First-principles data

Zr6GeSb2 (space group P-62c, #190) was studied in AM05, where its average DOS within approximately ±0.4 eV of the Fermi level equals 0.625 states/eV per atom.

Within GGA-PBEsol, Ni7Pd2Fe2Mn (space group Pmm2, #25) (+3% equibiaxial strain in (001), other strain components zero) is found to have an average DOS within approximately ±0.4 eV of the Fermi level of 0.885 states/eV per atom, a spin polarization ratio near the Fermi energy of -46.48 %, a maximum site-projected spin moment of 3.466 μB and a mean biaxial stress (tension positive) of 11.56 GPa.

Nb4V9 (space group R-3m, #166) was studied in GGA-PBEsol, where its average DOS within approximately ±0.4 eV of the Fermi level equals 1.172 states/eV per atom.

rhombohedral B13C2 was studied in r²SCAN, where its average DOS within approximately ±0.4 eV of the Fermi level equals 0.208 states/eV per atom, its Voigt–Reuss–Hill shear modulus equals 166.0 GPa, its isotropic Young's modulus in the Voigt–Reuss–Hill (VRH) scheme equals 401.6 GPa, its elastic stiffness constant C11 equals 541.8 GPa, its elastic stiffness constant C12 equals 116.9 GPa and its elastic stiffness constant C13 equals 72.62 GPa. When it is measured, the shear modulus is 203 GPa and the Young's modulus is 475 GPa.

Al6Co6Ti (space group Immm, #71) was studied in BEEF-vdW, where its average DOS within approximately ±0.4 eV of the Fermi level equals 1.055 states/eV per atom, its spin polarization ratio near the Fermi energy equals -34.58 % and its maximum site-projected spin moment equals 0.619 μB.

CoAg6Al (space group P4/mmm) (+1.5% biaxial strain in the (001) plane) was studied in GGA-PBEsol, where its average DOS within approximately ±0.4 eV of the Fermi level equals 0.607 states/eV per atom, its maximum site-projected spin moment equals 1.668 μB, its elastic strain energy equals 2.308 meV/atom and its mean biaxial stress (tension positive) equals 1.490 GPa.

GaZnAu4Ce (space group I-4m2, #119) was studied in OFR2, where its average DOS within approximately ±0.4 eV of the Fermi level equals 1.035 states/eV per atom, its spin polarization ratio near the Fermi energy equals 55.43 % and its maximum site-projected spin moment equals 0.730 μB.

Within SOGGA, Sn8PdCuLa4 (space group Cm, #8) is found to have an average DOS within approximately ±0.4 eV of the Fermi level of 0.408 states/eV per atom.

Within optPBE-vdW, IrHfSb (space group P4_2/mmc, #131) is found to have an average DOS within approximately ±0.4 eV of the Fermi level of 0.560 states/eV per atom and an energy relative to the ordered F-43m structure of 335.0 meV/atom.

Cu6LuS8 (space group Fm-3m, #225) was studied in SCAN, where its average DOS within approximately ±0.4 eV of the Fermi level equals 0.348 states/eV per atom.

Within AM05, MoNbO5 (space group P4/nmm, #129) is found to have an average DOS within approximately ±0.4 eV of the Fermi level of 0.302 states/eV per atom.

Within optB86b-vdW, BiPd5 (space group Cmme, #67) (+2.25% strain applied along the [100] axis) is found to have an average DOS within approximately ±0.4 eV of the Fermi level of 0.800 states/eV per atom.

Within DFT-LDA, KCs3O8 (space group C2, #5) (using the Cs3RbO8 cell parameters) is found to have an average DOS within approximately ±0.4 eV of the Fermi level of 1.294 states/eV per atom.

Within r²SCAN+D3(BJ), Sn2TaZrS8 (space group P2/m, #10) ((100) plane strained biaxially by +1.2%) is found to have an average DOS within approximately ±0.4 eV of the Fermi level of 0.202 states/eV per atom, an elastic strain energy of 1.459 meV/atom and a mean biaxial stress (tension positive) of 0.899 GPa.

Ni9Co2As (space group P4/mmm, #123) was studied in PBEsol+SOC, where its average DOS within approximately ±0.4 eV of the Fermi level equals 1.284 states/eV per atom, its maximum site-projected spin moment equals 1.698 μB and its maximum absolute site-resolved orbital moment m_orb equals 0.097 μB.

Within DFT-LDA, Co2Mn13 (space group C2/m, #12) (at a pressure of 7.5 GPa) is found to have an average DOS within approximately ±0.4 eV of the Fermi level of 1.447 states/eV per atom and a maximum site-projected spin moment of 0.110 μB.

Within LAK, Hf5S2Se6Te2 (space group P3m1, #156) ((0001) plane strained biaxially by -1.2%) is found to have an average DOS within approximately ±0.4 eV of the Fermi level of 0.178 states/eV per atom.

CdZnCu2Pt4Sc8 (space group P2/m, #10) ((001) plane strained biaxially by -2.4%) was studied in r²SCAN, where its average DOS within approximately ±0.4 eV of the Fermi level equals 0.575 states/eV per atom, its elastic strain energy equals 12.62 meV/atom and its mean biaxial stress (tension positive) equals -4.716 GPa.

Within r²SCAN, Ba3Tl2O6 (space group I4/mmm) is found to have an average DOS within approximately ±0.4 eV of the Fermi level of 0.064 states/eV per atom.

Within GGA-PBEsol, Ag4Pd4La3 (space group Immm, #71) is found to have an average DOS within approximately ±0.4 eV of the Fermi level of 0.492 states/eV per atom, a Voigt–Reuss–Hill shear modulus of 20.07 GPa, an isotropic Young's modulus in the Voigt–Reuss–Hill (VRH) scheme of 56.23 GPa, a VRH Poisson's ratio of 0.401, a v_L (polycrystal) of 3.662 km/s and a transverse sound velocity v_t of the polycrystalline aggregate of 1.488 km/s.

Within HSE, Ag4Y3LaO4 (space group I4mm, #107) is found to have an average DOS within approximately ±0.4 eV of the Fermi level of 0.173 states/eV per atom.

Within GGA-PBEsol, Ir4Ta4LaBa3 (space group I4mm, #107) is found to have an average DOS within approximately ±0.4 eV of the Fermi level of 0.902 states/eV per atom.

Within rVV10, NbW2MoS8 (space group P3m1) (-1.2% uniaxial strain along [1-100]) is found to have an average DOS within approximately ±0.4 eV of the Fermi level of 0.209 states/eV per atom, an elastic strain energy of 1.590 meV/atom and an applied uniaxial stress (σ > 0 for tension) of -2.275 GPa.

BiSnIn (space group P-43m, #215) was studied in DFT-LDA (remark: doubtful), where its average DOS within approximately ±0.4 eV of the Fermi level equals 0.571 states/eV per atom.

Ag2Cu2Rh3 (space group Amm2, #38) was studied in r²SCAN+D3(BJ)-ATM, where its average DOS within approximately ±0.4 eV of the Fermi level equals 0.828 states/eV per atom, its spin polarization ratio near the Fermi energy equals -16.00 % and its maximum site-projected spin moment equals 0.685 μB.

Al16MgCa3 (space group Pm, #6) was studied in r²SCAN, where its average DOS within approximately ±0.4 eV of the Fermi level equals 0.417 states/eV per atom.

NiAgSn6 (space group P-3) was studied in GGA-PBEsol, where its average DOS within approximately ±0.4 eV of the Fermi level equals 0.446 states/eV per atom, its maximum zone-centre phonon frequency ω_max of the modelled cell equals 221.1 cm-1 and its energy relative to the ordered R-3 structure equals 22.23 meV/atom.

Within r²SCAN, Al2CoCu2Nb (space group Pmma, #51) (under uniaxial strain of +2% in the [010] direction, other dimensions fixed) is found to have an average DOS within approximately ±0.4 eV of the Fermi level of 0.555 states/eV per atom, an elastic strain energy of 3.464 meV/atom and an applied uniaxial stress (σ > 0 for tension) of 3.833 GPa.

Ru3Zr3Si2Ge (space group P-62m, #189) (P-62m-ordered, unlike-pair fraction 42%) was studied in GGA-PBEsol, where its average DOS within approximately ±0.4 eV of the Fermi level equals 0.500 states/eV per atom and its energy relative to the P-62m ordering with 50% unlike pairs equals -50.81 meV/atom.

Mn3B (space group I-42m, #121) was studied in HSE, where its average DOS within approximately ±0.4 eV of the Fermi level equals 0.766 states/eV per atom.

PdNiPt2S8 (space group P-1, #2) was studied in r²SCAN+rVV10, where its average DOS within approximately ±0.4 eV of the Fermi level equals 0.243 states/eV per atom.

ZrHfSc6Mg4 (space group I4/mmm, #139) (+2% equibiaxial strain in (001), other strain components zero) was studied in r²SCAN, where its average DOS within approximately ±0.4 eV of the Fermi level equals 1.033 states/eV per atom, its elastic strain energy equals 7.048 meV/atom and its mean biaxial stress (tension positive) equals 2.350 GPa.